Simulation summary

Compound  Space group  System  Method  Remark  Result  expt.
eulytite (Bi4Si3O12)  -  -  AM05  -  bulk modulus 56 GPa  -
hexagonal ReB2  -  -  r²SCAN0  -  Debye temperature 776 K  Debye temperature 731 K (hexagonal ReB2 type, 295 K, from elastic constants, resonant ultrasound spectroscopy)
ferberite (FeWO4)  -  -  HSE06  -  calculated least direct gap 2.44 eV  -
Fe3Al2Si3O12  Ia-3d  -  r²SCAN+U, Reuss's bound at 300 K  -  bulk modulus 170 GPa  bulk modulus 180 GPa (almandite (garnet), 298 K, isothermal, K' fixed at 4.0, X-ray diffraction)
wurtzite BeO  P63mc  -  r²SCAN+D3  -  longitudinal speed of sound 12.2 km/s; transverse speed of sound 7.43 km/s; Debye temperature 1290 K  longitudinal speed of sound 12.157 km/s (wurtzite, 298 K, Hill average from single-crystal constants, ultrasonic pulse), transverse speed of sound 7.3 km/s, Debye temperature 1173 K (approximate)
paraelectric SbSI  Pnma  geometry from r2SCAN plus rVV10 nonlocal correlation  r²SCAN+rVV10 with independent particles and r²SCAN+rVV10's gap, where absorption reaches 1 per μm  by direct transitions alone, 0.11 eV above the indirect gap  calculated optical gap 2.00 eV  optical gap 1.95 eV (paraelectric, 300 K, optical absorption edge)
berthierite (FeSb2S4)  -  -  PBEsol  -  lattice constant a 11.008 Å; lattice constant b 3.590 Å; lattice constant c 13.402 Å  a = 11.423, b = 3.765, c = 14.174 Å (diffraction, on the paper's own axes)
rock-salt EuS  Fm-3m  -  optB88-vdW  -  longitudinal speed of sound 4.25 km/s; transverse speed of sound 2.58 km/s; Debye temperature 285 K  Debye temperature 205 K (NaCl type, diffraction, from X-ray Debye-Waller factors)